Simulation summary

| formula | symmetry | system | functional | remark | volume per atom [Å3/atom] | measured |
|---|---|---|---|---|---|---|
| ZnSnP2 | P-4m2 | at 4 GPa | DFT (LDA) | - | 21 | - |
| CoBiTe | Pmn21 | - | PET-OMat-S (machine-learned potential) | - | 23 | - |
| Mg2Zn4S2TeSe3 | C2 | - | DFT (LDA) | - | 23 | - |
| InAlN2 | Pmn21 | -0.8% uniaxial strain along [010] | PET-MAD-S 1.6 (machine-learned potential) | - | 13 | - |
| Sn3GeSi2 | Imm2 | - | r2SCAN+rVV10 | - | 27 | - |
| Hf3TiCN3 | P4/mmm | - | DFT (LDA) | - | 11 | - |
| InBSb2 | P-4m2 | +0.8% uniaxial strain along [001] | TM | - | 25 | - |
| BiNbO4 | C2/c | - | r2SCAN+D3(BJ) | - | 13 | BiNbO4 (P-1): volume = 13.55 Å³/atom (diffraction) |
| CdGaSbS | R3m | - | DFT-PBEsol | doubtful: it relaxed to a cell whose proportions differ from the given one's by over 8% | 27 | - |
| B2NP | I-42d | - | GFN1-xTB (tight binding) | - | 9 | - |
| Ag2SiSn | P4/mmm | - | MACE-MPA-0 (machine-learned potential) | - | 20 | - |
| Cu2Au2SnPbO4 | C2 | - | DFT-HSE06 | - | 16 | - |
| beryllium peroxide | Pa-3 | +1% biaxial strain in the (001) plane | r2SCAN+D3(BJ)-ATM | - | 7 | - |
| Ti6BSb2 | P-62m | - | rev-vdW-DF2 | - | 17 | - |
| Y6Cd2AlIn3 | I4mm | - | HISS | - | 26 | - |
| K2LiSb | F-43m | - | r2SCAN+D3(BJ) | - | 29 | - |
| Cd2B | P-3m1 | - | OFR2 | - | 16 | - |
| Y3Ag2 | Cmmm | - | DFT-r2SCAN | - | 27 | - |
| K5AuI4 | C2/m | - | DFT-PBEsol | - | 42 | - |
| stolzite (lead(II) tungstate) | - | - | r2SCAN+rVV10 | - | 15 | volume = 14.91 Å³/atom (1 K, diffraction) |
| Mg3Zn2O5 | R-3m | - | MS0 | - | 9 | - |
| Nb4N3 | R-3m | - | DFT-r2SCAN | - | 12 | - |
| YRu2GeSi | I4mm | +3% biaxial strain in the (001) plane | DFT-HSE06 | - | 18 | - |
| Cs2Sn2Br5Cl | Pmc21 | - | DFT-HSE06 | - | 38 | - |